Computed values

grossite CaAl$_{4}$O$_{7}$ / vdW-DF2 / formation enthalpy: -3.48 eV atom⁻¹ [measured: formation enthalpy = -4004 kJ/mol (298 K)]
alpha-Mg$_{3}$Bi$_{2}$ (P-3m1) / r²SCANh / bulk modulus B: 42 GPa [measured: bulk modulus = 37 GPa (trigonal CaAl2Si2-type, 300 K, equation of state fit to powder XRD)]
olivine LiNiPO$_{4}$ / revPBE (remark: in its own antiferromagnetic order) / magnetic moment per atom: 0.00 Bohr magnetons per atom
Zn$_{2}$MoO$_{4}$(SeO$_{3}$) (P2$_{1}$) / PBE+D3 (remark: D3 may have made this false) / cell volume per atom: 14.1 Å^3/atom [measured: volume = 13.87 Å³/atom (293 K, diffraction)]
spinel ZnFe$_{2}$O$_{4}$ / r²SCAN0 (remark: without LO-TO splitting) / highest phonon wavenumber at q = 0 (without LO–TO splitting): 706 cm^-1 [measured: highest zone-centre phonon = 647 cm⁻¹ (spinel, 300 K, Raman spectroscopy)]
wurtzite InN (P63mc) / LAK / theoretical direct band gap: 0.22 eV [measured: band gap = 0.7 eV (300 K, direct)]
PrFe4P12 (Im-3) / PBE+U / effective isotropic shear modulus μ: 118 GPa / effective isotropic Young modulus Y: 277 GPa / Poisson's ratio of a randomly oriented polycrystal: 0.171 / C11: 297 GPa / C12: 63.9 GPa / C13: 62.3 GPa
C15 GdIr$_{2}$ / MACE-MPA-0 (a learned potential that was trained on PBE), at its own relaxed structure and not DFT's / cell volume per atom: 18.4 Å^3/atom [measured: volume = 17.93 Å³/atom (diffraction)]
Tl$_{2}$SnS$_{3}$ (C2/m) / revPBE / cell volume per atom: 41.4 Å^3/atom [measured: volume = 27.15 Å³/atom (diffraction)]
t-Na$_{3}$PS$_{4}$ / r2SCAN meta-GGA / a-axis lattice constant: 6.925 Å / c: 7.114 Å [measured: a = 6.959, c = 7.083 Å (300 K, diffraction)]
theta-Fe$_{4}$Al$_{13}$ / DFT (PBE) / a-axis lattice constant: 15.431 Å / unit-cell edge length b: 8.030 Å / c: 12.429 Å / ∠(a, c): 107.69 ° [measured: a = 15.495, b = 8.084, c = 12.491 Å (monoclinic, powder XRD, on the paper's own axes)]
cubic BAs / BEEF-vdW / bulk modulus B: 128 GPa [measured: bulk modulus = 148 GPa (zinc blende)]
Nb$_{2}$SnC MAX phase / HSE06+D3 / bulk modulus B: 205 GPa [measured: bulk modulus = 180 GPa (MAX phase)]
K$_{3}$Cu$_{3}$Th$_{2}$S$_{7}$ (Cmcm) / SCAN / theoretical E$_{g}$: 1.61 eV [measured: optical gap = 2.49 eV (at an unstated temperature, by optical spectroscopy)]
rock-salt MgS (Fm-3m) / r²SCAN+D4 / maximum phonon frequency at Γ with the non-analytical term correction: 412 cm^-1 / ω$_{LO}$(Γ): 412 cm^-1 [measured: zone-centre LO phonon = 430 cm⁻¹ (NaCl type)]
TbIG (Tb$_{3}$Fe$_{5}$O$_{12}$) / r²SCANh / formation enthalpy: -2.65 eV atom⁻¹
antifluorite Li$_{2}$O, r²SCAN-relaxed geometry / r²SCANh / theoretical direct band gap: 7.05 eV
SrBi2Nb2O9 (Cmc21) / HSEsol / cell volume per atom: 13.5 Å^3/atom [measured: volume = 13.53 Å³/atom (diffraction)]
cubic BaSnO$_{3}$ (Pm-3m), r²SCAN-relaxed geometry / LC-ωPBE / theoretical E$_{g}$: 8.02 eV [measured: band gap = 3.1 eV (perovskite)]
pyrite-type RhSe$_{2}$ / revTPSS / formation enthalpy: -0.37 eV atom⁻¹
NaI (Fm-3m) / MS2 / C33: 33.3 GPa / C44: 8.2 GPa / C66: 8.2 GPa [measured: C44 = 7.37 GPa (single crystal, 293 K, ultrasonic)]
melonite (NiTe$_{2}$) / r²SCAN+rVV10 / magnetic moment per atom: 0.00 Bohr magnetons per atom
titanite-type CaSi$_{2}$O$_{5}$ (C2/c) / BLYP / formation enthalpy: -2.88 eV atom⁻¹ [measured: CaSi2O5 (P-1): formation enthalpy = -2483 kJ/mol, or -3.217 eV per atom (by high-temperature oxide melt calorimetry)]
CaFeSi$_{2}$O$_{6}$ hedenbergite / MS2 / C33: 289 GPa / C44: 66.2 GPa / C66: 94.8 GPa